* orthorhombic NbGe [No. 71]: DFT (r2SCAN) V/N 17.6 Å³ per atom
* trigonal Co$_2$NiCu$_3$ [No. 156]: EAM (force field) (remark: without LO-TO splitting) maximum zone-center phonon frequency (no LO-TO splitting) 293 cm^-1
* monoclinic ordered CaGe$_2$Se$_{1.5}$S$_{1.5}$ [No. 10]: DFT (LDA) (remark: without LO-TO splitting) maximum zone-center phonon frequency (no LO-TO splitting) 267 cm^-1
* orthorhombic FeCo$_2$B [No. 62], +1% (100) biaxial strain, out-of-plane dimension fixed: DFT (r2SCAN) magnetic moment per atom 1.37 Bohr magnetons per atom
* orthorhombic KAgO$_2$ [No. 47], -2% (001) biaxial strain: TASK average electron effective mass 1.01 mₑ
* rhombohedral ZnAlSbSe [No. 160]: WC modulus of rigidity (Hill average) 25.75 GPa, Hill-averaged Young's modulus 66.69 GPa, c$_{11}$ 92.86 GPa, c$_{12}$ 35.60 GPa, c$_{13}$ 32.46 GPa
* monoclinic ScInS$_3$ [No. 10]: BLYP average electron effective mass 0.46 mₑ
* hexagonal RhCo$_7$ [No. 187]: hybrid DFT (HSE06) DOS within ~0.2 eV of E$_F$ 0.352 states/eV per atom, spin polarisation in the vicinity of the Fermi level -47.06 %, highest spin magnetic moment among all atomic sites 2.153 Bohr magnetons
* trigonal UCu$_2$As$_2$ [No. 164]: PBEsol+U+SOC DOS within ~0.2 eV of E$_F$ 0.923 states/eV per atom, highest spin magnetic moment among all atomic sites 1.708 Bohr magnetons, maximum absolute site-resolved orbital moment m$_{orb}$ 2.302 Bohr magnetons
* LaPtIn4Ga2 [P4/mmm]: DFT (r2SCAN) density 8.465 g/cm^3, mean nearest-neighbour (NN) spacing 2.759 Å, a-axis length 4.590 Å, c-axis lattice parameter 8.684 Å, ⟨d⟩ from the Pt site to its 8 NNs 2.765 Å
* MgCd3S3Se [Fmm2]: hybrid DFT (HSE06) ΔE vs. Pmmm order -3.049 meV per atom
* orthorhombic Sc$_2$Zn$_5$Pb [No. 38]: DFT (PBEsol) V/N 17.6 Å³ per atom
* trigonal Mn$_2$Fe$_3$Al$_4$ [No. 164], at 4 gigapascals: hybrid DFT (HSE06) (remark: doubtful) calculated VBM–CBM gap 0.00 eV
* triclinic CuAs$_2$O$_6$ [No. 2]: LMBJ highest spin magnetic moment among all atomic sites 0.811 Bohr magnetons
* C15 ZrFe$_2$: DFT (r2SCAN) DOS within ~0.2 eV of E$_F$ 0.536 states/eV per atom, spin polarisation in the vicinity of the Fermi level 0.34 %, highest spin magnetic moment among all atomic sites 2.249 Bohr magnetons [measured: ordered moment 2.11 μB (single crystal, for Fe, 4.2 K, polarized and unpolarized neutron diffraction)]
* MgSnBi2 [P4/mmm, No. 123]: hybrid DFT (HSE06) (remark: doubtful: it includes the strain energy of another functional's geometry) formation enthalpy 0.04 eV per atom
* tetragonal Rh$_2$Co$_3$ [No. 139], at 6 gigapascals: PBEsol+DMFT largest paramagnetic-state d-shell local moment at long times 0.874 Bohr magnetons, max. d-shell μ$_{inst}$ 1.646 Bohr magnetons, mass enhancement m*/m 2.135
* orthorhombic Co$_6$Ga$_5$Al [No. 65]: MACE-MPA-0 (machine-learned potential) (remark: without LO-TO splitting) maximum zone-center phonon frequency (no LO-TO splitting) 313 cm^-1
* monoclinic ordered Cd$_2$Ge$_{0.5}$Si$_{0.5}$O$_4$ [No. 10], at the lattice parameters of Cd$_4$SnSiO$_8$: mBJ calculated direct band gap 2.382 eV
* LaZrN2 [R-3m], +0.75% biaxial strain in the (0001) plane: DFT (PBEsol) DOS within ~0.2 eV of E$_F$ 0.266 states/eV per atom, average band velocity magnitude at E$_F$ 7.466 10⁵ m/s, strain energy per atom 1.537 meV per atom, avg. in-plane stress (+ = tension) 2.349 GPa
* PbSnZnSe3 [I4mm], at 3 GPa: hybrid DFT (HSE06) calculated VBM–CBM gap 0.00 eV
* rhombohedral Na$_3$ScCl$_6$ [No. 148]: hybrid DFT (HSE06) calculated VBM–CBM gap 5.82 eV
* rhombohedral InGa$_6$As$_7$ [No. 160]: PET-OMat-S (machine-learned potential) modulus of rigidity (Hill average) 34.44 GPa, Hill-averaged Young's modulus 85.86 GPa, c$_{11}$ 106.6 GPa, c$_{12}$ 33.25 GPa, c$_{13}$ 27.40 GPa, c$_{33}$ 118.8 GPa
* hexagonal HfTe$_2$ [No. 186]: rSCAN DOS within ~0.2 eV of E$_F$ 0.192 states/eV per atom
* Ru2FeAl [Fm-3m], -1.6% biaxial strain in the (110) plane: PBEsol+SOC (remark: not the ground state) DOS within ~0.2 eV of E$_F$ 0.699 states/eV per atom, highest spin magnetic moment among all atomic sites 2.557 Bohr magnetons, maximum absolute site-resolved orbital moment m$_{orb}$ 0.074 Bohr magnetons
* wolframite NiWO$_4$: sX-LDA calculated VBM–CBM gap 3.97 eV [measured: optical gap 3.0 eV (from a Tauc plot that assumes an indirect gap, at room temperature, by optical absorption, on a platelet of compacted powder)]
* hexagonal BaSn [No. 194], at the lattice parameters of BaBi: DFT (r2SCAN) (remark: doubtful) DOS within ~0.2 eV of E$_F$ 1.517 states/eV per atom
* rhombohedral HfTi$_2$Cr$_2$N$_5$ [No. 160], R3m ordered phase, 30% dissimilar pairs: hybrid DFT (HSE06) (remark: not the ground state) magnetic moment per atom 0.44 Bohr magnetons per atom
* tetragonal CrHf$_2$NbN$_4$ [No. 119]: PET-OMat-S (machine-learned potential) bulk modulus B 246 GPa
* cubic AlMo$_3$ [No. 225]: PET-OMat-S (machine-learned potential) formation enthalpy 0.01 eV per atom
* rhombohedral Sc$_3$Zr$_2$N$_4$ [No. 166]: DFT (r2SCAN) a-axis length 3.219 Å, c-axis lattice parameter 39.64 Å, density 5.229 g/cm^3, mean nearest-neighbour (NN) spacing 2.243 Å
* hexagonal InAl$_2$C [No. 194], at 4 gigapascals: DFT (r2SCAN) volumetric strain -3.364 %